DFT results

When In3BN2P2 (P3m1) (-3.6% biaxial strain parallel to (0001)) is calculated with LDA, the density of states within about 0.2 eV of the Fermi level is 0.148 states/eV per atom.
We ran r2SCAN+rVV10 on C20H16Br2 (P-1) (remark: doubtful: the cell isn't fully relaxed) and found that its volume is 10.2 Å³ per atom. Measurements on it find a volume of 10.60 Å³/atom (133 K, diffraction).